First-principles data

With GGA-PBEsol, we obtain for rocksalt zirconium mononitride (-2.4% biaxial strain in the (111) plane, other dimensions held) a lowest optical phonon at the zone centre (negative if imaginary) of 550.8 cm⁻¹.
With r²SCAN, we obtain for HfSnGe2O8 [Imm2] a volume of 10.9 Å³/atom.
Calculations on TaAgPtZn [I-4m2] with GGA-PBEsol yield an energy of formation of -0.16 eV/atom.
With r²SCAN, we obtain for rhombohedral Al7As5Sb2 [#160] a hole mass (harmonic mean over directions) of 0.310 m_e.
With GGA-PBEsol, we obtain for LiMgHgBi [F-43m] a volume of 22.1 Å³/atom.
Calculations on tetragonal Sn2GeSi [#115] with LDA+SOC yield a calculated band gap of 0.00 eV.
Calculations on MoNi6Zn [P4/mmm] with GGA-PBEsol (remark: without LO-TO splitting) yield a top optical phonon of 290 cm-1.
With HSE06+D3, we obtain for tetragonal OsO4 (osmium(VIII) oxide) [#121] (at 2 GPa) a calculated band gap of 4.38 eV.
Calculations on monoclinic AlKS2 [#15] with GGA-PBEsol yield a static permittivity of 8.0.
Calculations on FeCo2Ga [Fm-3m] with r2SCAN+SOC yield a net moment of 1.29 μB/atom. When FeCo2Ga (Fm-3m) is measured, the saturation moment per atom is 1.26 μB.
Calculations on trigonal IrSrO6I [#149] with HSE yield a calculated smallest direct gap of 3.013 eV.
Calculations on tetragonal Cs2SbOF5 [#107] with r2SCAN+D3(BJ)-ATM yield a lowest optical phonon at the zone centre (negative if imaginary) of 50.98 cm⁻¹, a mean electronic relative permittivity of 2.143, a long-wavelength refractive index (mean over directions) of 1.464 and a birefringence (extraordinary less ordinary index) of 0.012.
Calculations on Zr4AsC2S [P-6m2] with HSE yield a calculated band gap of 0.00 eV.
Calculations on Ca2AuO2Br [R-3m] (-3% biaxial strain in the (0001) plane) with r²SCAN (remark: without LO-TO splitting) yield a top optical phonon of 609 cm-1.
Calculations on γ-dimagnesium silicate with SCAN+rVV10 yield a volume of 9.2 Å³/atom. Measurements on it find a volume of 9.36 Å³/atom (diffraction).
With LDA, we obtain for MgHgGe2P4 [I-4] (remark: doubtful: it includes the strain energy of another functional's geometry) an energy of formation of -0.16 eV/atom.
Calculations on orthorhombic PtNiRu2O8 [#71] with PBEsol+SOC yield a density of states within about 0.4 eV of the Fermi level of 0.558 states/eV per atom, a largest spin moment on one atom of 0.993 μB and a largest orbital moment on one atom, in size of 0.064 μB.
Calculations on H [P63/mmc] with LDA (remark: without LO-TO splitting) yield a top optical phonon of 4144 cm-1.
Calculations on tetragonal Al2Ga2InP5 [#119] with HSE yield a calculated band gap of 2.12 eV.
Calculations on rhombohedral GaLaSe2 [#166] with PET-OMat-S (machine-learned potential) yield an energy of formation of -1.31 eV/atom.
With vdW-DF2, we obtain for hexagonal InMg2 [#189] an energy of formation of -0.03 eV/atom.
With GGA-PBEsol, we obtain for tetragonal TaLiNa2S4 [#111] a lowest optical phonon at the zone centre (negative if imaginary) of 41.00 cm⁻¹, a mean electronic relative permittivity of 2.520, a long-wavelength refractive index (mean over directions) of 1.588 and a birefringence (extraordinary less ordinary index) of 0.092.
With HSE, we obtain for tetragonal AuFr2Cl5 [#123] (remark: doubtful: it relaxed to a cell whose proportions differ from the given one's by over 8%) an elastic constant C33 of 21.79 GPa, an elastic constant C44 of 0.94 GPa, a Poisson's ratio (Hill average) of 0.347, a longitudinal speed of sound in a polycrystal of 1.726 km/s, a transverse speed of sound in a polycrystal of 0.835 km/s and an elastic Debye temperature of 82.92 K.
Calculations on rhombohedral NiRh3Mg4 [#166] with r²SCAN yield a volume of 14.5 Å³/atom.